Calculated properties

wurtzite MgTe / GGA-PBEsol / bulk modulus: 37 GPa
WN (P6₃/mmc) / DFT-LDA / bulk modulus: 432 GPa; vs measured: WN (P-6m2): bulk modulus = 383 GPa
ordered TlCl₀.₅Br₀.₅ (Fd-3m) / PET-OMAD-S (machine-learned potential) / bulk modulus: 22 GPa
ordered In₀.₅Ga₀.₅N (P-4m2) / DFT-LDA / bulk modulus: 170 GPa
ordered Zr₀.₅Hf₀.₅N (P4/mmm), on the lattice of ZrTiN2 / GGA-PBEsol / bulk modulus: 387 GPa
Ga3PAs2 (I-4m2) / PET-OMAD-S (machine-learned potential) / bulk modulus: 69 GPa
LiBeBi (P4/nmm) / PET-OMat-S (machine-learned potential) / bulk modulus: 35 GPa
WMoN2 (P3m1) / revPBE / bulk modulus: 275 GPa
NaPSeTe (R3m) / GGA-PBEsol / bulk modulus: 42 GPa
VZr (Pm-3m) / GGA-PBEsol (remark: not the ground state) / bulk modulus: 104 GPa
MoTiV₂O₈ (Cm) / MACE-MPA-0 (machine-learned potential) / bulk modulus: 141 GPa
Pb₂ZrNbO₆ (Fm-3m) / MACE-MPA-0 (machine-learned potential) / bulk modulus: 157 GPa